r²SCAN run on K2PtCl4F2 (space group I4/mmm) finished: volume = 23.3 Å³/atom
r²SCAN run on La2NiPdGe2 (space group P-6m2) finished: volume = 22.3 Å³/atom
r²SCAN run on Ba2B5O9Cl (space group Pnn2) finished: volume = 13.3 Å³/atom; vs experimental value: volume = 13.24 Å³/atom (293 K, diffraction)
r²SCAN run on Nb2BS MAX phase finished: volume = 14.2 Å³/atom
r²SCAN run on ScTi3 (space group Pmmn) finished: volume = 19.0 Å³/atom
r²SCAN run on Mg3ZnN (space group Pm-3m) finished: volume = 15.3 Å³/atom
r²SCAN run on VRu3P2 (space group Pmc21) finished: volume = 13.1 Å³/atom
r²SCAN run on Ca4Pt3Au (space group P4/mmm) finished: volume = 21.5 Å³/atom
r2SCAN+rVV10 run on RbPuSnSe3 (space group P21/m) finished: volume = 33.6 Å³/atom
r²SCAN run on NaTl2YF6 (space group C2/m) finished: volume = 17.1 Å³/atom
r²SCAN run on Hf3Fe2Ru (space group P4/mmm) finished: volume = 15.9 Å³/atom
r2SCAN+rVV10 run on IrAsCl2 (space group P3m1) finished: volume = 21.8 Å³/atom
r²SCAN run on kappa-Hf9W4Fe finished: volume = 19.7 Å³/atom
r²SCAN run on W4Mo5Cr (space group P4/mmm) finished: volume = 15.4 Å³/atom
r2SCAN+rVV10 run on C18H10N4 (space group C2/c) finished: volume = 10.4 Å³/atom
r²SCAN run on Ti4Nb4Zn (space group I4/mmm) finished: volume = 16.9 Å³/atom
r²SCAN run on Pb2NpO5 (space group Immm) finished: volume = 16.4 Å³/atom
r2SCAN+U+rVV10 run on MgV2Cl6 (space group C2/m) finished: volume = 21.7 Å³/atom
r2SCAN+rVV10 run on Cs4PbO4 (space group P21/c) finished: volume = 25.9 Å³/atom; vs experimental value: volume = 26.64 Å³/atom (diffraction)
r2SCAN+rVV10 run on Ge2IF3 (space group C2221) finished: volume = 20.2 Å³/atom
r²SCAN run on Pd12SnSb3 (space group P4/mmm) finished: volume = 16.2 Å³/atom
r²SCAN run on SrCoAs2 (space group Cmcm) finished: volume = 19.9 Å³/atom
r²SCAN run on Eu2O2(CO3) (space group Cmcm) finished: volume = 12.9 Å³/atom
r²SCAN run on Hf3Fe8Si (space group R3m) finished: volume = 13.8 Å³/atom
r2SCAN+rVV10 run on C14H8N4S6 (space group P-1) finished: volume = 13.0 Å³/atom
r²SCAN run on La3Mg2Pd6 (space group Im-3m) finished: volume = 21.4 Å³/atom
r²SCAN run on Hf4Ni4Si7 (space group I4/mmm) finished: volume = 13.9 Å³/atom
r2SCAN+U run on Fe5W(PO4)6 (space group P1) finished: volume = 12.3 Å³/atom
r²SCAN run on Ni8Ga2Si (space group C2/m) finished: volume = 11.0 Å³/atom
r²SCAN run on CsLuCr2O8 (space group P-3m1) finished: volume = 19.2 Å³/atom
r²SCAN run on Ti12RhAl3 (space group P4/mmm) finished: volume = 16.4 Å³/atom
r²SCAN run on SrAgAu2Ga2 (space group P-3m1) finished: volume = 21.1 Å³/atom